Simulation summary

r2SCAN gives NaYOsH$_6$ (F-43m, no. 216) an enthalpy of formation of -0.6 eV atom⁻¹. LDA predicts that Mg$_3$ZnS$_3$Te (Pm, no. 6) has a harmonic mean of the directional hole effective masses of 0.370 m0. PET-MAD-S 1.6 (machine-learned potential) predicts that anatase (TiO$_2$) (+4.5% shear strain between [100] and [001]) has an elastic strain energy of 2.941 meV atom⁻¹ and a shear stress τ of 1.952 GPa. WC gives AlGaS$_2$Te (Cc, no. 9) a ΔH$_{mix}$ relative to Ga$_2$S$_2$Te (I41md) and Al$_2$S$_2$Te (I41md) of -0.046 meV atom⁻¹. SG4 predicts that LiNi$_2$P$_2$ (I4/mmm, no. 139) (+1.5% biaxial strain in the (001) plane) (remark: without LO-TO splitting) has a highest optical phonon frequency at Γ of 503 1/cm. SCAN+rVV10 predicts that Cs4KClI4 (Immm) has an electron band mass of 0.37 m0. LDA gives hexagonal Be$_3$N$_2$ a volume per atom of 7 Å³/atom. Experimentally, Be3N2 (Ia-3) has a volume of 6.75 Å³/atom (diffraction). OFR2 gives Sr2CaMg3 (P4/mmm) (remark: doubtful: it includes the strain energy of another functional's geometry) an enthalpy of formation of -0.1 eV atom⁻¹. HSE06 gives Sc2In2C (R-3m) (remark: doubtful: it includes the strain energy of another functional's geometry) an enthalpy of formation of -0.6 eV atom⁻¹. PBEsol gives MgTi$_2$Pt$_2$ (Immm, no. 71) a ⟨ρλ⟩ (orientational average) of 14.50 10⁻¹⁶ Ω m², a ν$_{VRH}$ of 0.361, a polycrystalline P-wave velocity of 4.593 km/s, a speed of sound (shear waves, polycrystal) of 2.139 km/s and a θ$_D$ from the mean sound velocity of 281.4 K. r2SCAN gives Be3Zn2SeTe4 (R3m) (remark: without LO-TO splitting) a highest optical phonon frequency at Γ of 518 1/cm. HSE06 predicts that ScNbCr4 (F-43m) has a density of electronic states g(E) within roughly 0.2 eV on either side of the Fermi level of 0.339 states/eV per atom, a Hill shear modulus of 66.00 GPa, an isotropic Young's modulus in the Voigt–Reuss–Hill (VRH) scheme of 179.7 GPa, a C11 of 275.9 GPa, a C12 of 186.5 GPa and a C44 of 85.73 GPa. LAK gives BaPdO3 (Pm-3m) an enthalpy of formation of -1.6 eV atom⁻¹. r2SCAN predicts that BaSrMgWO$_6$ (F-43m, no. 216) has a calculated minimum direct energy gap of 3.334 eV. PBEsol predicts that K$_2$CaCdP$_2$ (P-4m2, no. 115) has an electron band mass of 0.15 m0. r2SCAN predicts that Heusler TiRu$_2$Ga has a density of electronic states g(E) within roughly 0.2 eV on either side of the Fermi level of 0.825 states/eV per atom and an average v$_F$ of 3.472 10⁵ m/s.